Simulation summary

compound & space group & theory & remark & result & observed \\
\hline
K2O2 & Cmce, No. 64 & r²SCAN+rVV10 & - & net magnetization 0.00 μ_B/atom & - \\
CaF2 & Fm-3m, No. 225 & a learned potential, at 300 K with vibrations, on a structure that the potential relaxed and DFT didn't & - & V(300 K) from an ML potential including phonons 13.60 Å^3/atom & volume = 13.59 Å³/atom (diffraction) \\
Co2BeAl & Fm-3m & DFT-PBEsol & - & theoretical energy band gap 0.00 eV & - \\
BCeMoO6 & P2_1/c, No. 14 & r²SCAN+U & the magnetic order is undecided & site magnetic moment (max.) 0.95 μB; μ_0M_s 0.10 T; ferromagnetic stabilization energy relative to the lowest competing magnetic order 0.0 meV per magnetic atom & - \\
Se3Y2 & Pnma, No. 62 & r²SCAN+rVV10 with independent particles and HSE06's gap, where absorption reaches 1 per μm & 0.68 eV above the gap & photon energy at which the absorption coefficient reaches 1 μm⁻¹ 1.74 eV & - \\
Cl2Se2Th & C2/m, No. 12 & r²SCAN+rVV10 & - & theoretical energy band gap 1.27 eV & - \\
Cl4ILaTl2 & P4/mmm, No. 123 & DFT-PBEsol & without LO-TO splitting & ω_max(Γ) 220 cm⁻¹ & - \\
CrF6Li2 & P4_2/mnm, No. 136 & r²SCAN+U & the magnetic order is undecided & net magnetization 0.22 μ_B/atom & - \\
HgSnTe4Tl2 & I-42m, No. 121 & r²SCAN, of the electrons alone & - & RI 3.706; n_max − n_min 0.295 & - \\
Th2Au & I4/mcm & DFT-PBEsol & - & ratio of the resistivity along the least conductive direction to that along the most conductive 1.51; phonon-limited resistivity along the most conductive direction at 300 K 43.34 uOhm cm; 300 K nanowire resistivity for a square cross section 8 nm on a side 52.3 uOhm cm; Drude relaxation time at 300 K 5.2 fs; PBEsol plasma energy 4.08 eV; phonon-limited electrical resistivity at 77 K from the Ziman formula 12.71 uOhm cm & - \\
GeLaY2 & Cmcm, No. 63 & DFT-r2SCAN & - & mean atomic volume 30.2 Å^3/atom & - \\
F6LaSb & Amm2, No. 38 & DFT-HSE06 & - & theoretical energy band gap 6.07 eV & - \\